Computed values

Task: estimate the LDA result for SnHfO3 (tin hafnium oxide) (space group R3m, No. 160).
Answer: E_f -2.82 eV/atom

Task: estimate the GFN1-xTB (tight binding) result for Si2CGe (space group P-4m2, No. 115) (remark: without LO-TO splitting).
Answer: highest optical phonon frequency at Γ 540 cm^-1

Q: What does HSE06 give for MnBeZn2O4 (manganese beryllium zinc oxide) (space group I-42m, No. 121) (on the lattice of MgBeZn2O4)?
A: The net spin moment is 0.62 μB/atom.

Q: What does PET-MAD-S 1.6+D3(BJ) (machine-learned potential) give for NaYSeTe (space group R3m, No. 160)?
A: The K0 is 37 GPa.

Q: What does HSE06 give for monoclinic Cu2SiS3 (-1.5% biaxial strain in the (001) plane)?
A: The calculated smallest valence-to-conduction band gap at the same k-point is 2.427 eV.
In the lab, unstrained Cu2SiS3 (Cc) shows a band gap of 2.56 eV (powder).

Task: estimate the rev-vdW-DF2 result for Ba2LaRuO6 (barium lanthanum ruthenium oxide) (space group P-1, No. 2) (+0.5% biaxial strain in the (100) plane) (remark: not the ground state).
Answer: net spin moment 0.30 μB/atom

Q: What does r²SCAN give for HfZrMoN3 (space group P-6m2)?
A: The average volume per atom is 11.2 A^3/atom.

Task: estimate the r²SCAN result for intermetallic MnGa (space group P213, No. 198) (at 10 GPa).
Answer: net spin moment 1.51 μB/atom